Simulation summary

1. Ni2HfO5 (P21/c): r2SCAN+U cell volume per atom 11 Å^3/atom
2. Na2TeI6 (P-31m, No. 162): r2SCAN+rVV10 cell volume per atom 38 Å^3/atom
3. Mn3CoAlGe (P4mm, No. 99): r²SCAN cell volume per atom 14 Å^3/atom
4. MoGeBi (Ama2, No. 40): r2SCAN+rVV10 cell volume per atom 22 Å^3/atom
5. Cu22BeAl4 (F-43m, No. 216): r²SCAN cell volume per atom 12 Å^3/atom
6. ZnGeP2 (P-4m2, No. 115): r²SCAN cell volume per atom 20 Å^3/atom; vs experimental value: ZnGeP2 (I-42d): volume = 20.05 Å³/atom (diffraction)
7. Fe4RhPd (P3m1): r²SCAN cell volume per atom 13 Å^3/atom
8. La7B (R-3, No. 148): r²SCAN cell volume per atom 35 Å^3/atom
9. SrZnAl2S5 (P2_12_12_1, No. 19): r²SCAN cell volume per atom 23 Å^3/atom
10. Hf3Sn (Pm-3m): r²SCAN cell volume per atom 22 Å^3/atom
11. CrMoF7 (P-1, No. 2): HSE06+D3 cell volume per atom 13 Å^3/atom
12. CuNbO2(CO3) (Pccn, No. 56): r2SCAN+rVV10 cell volume per atom 11 Å^3/atom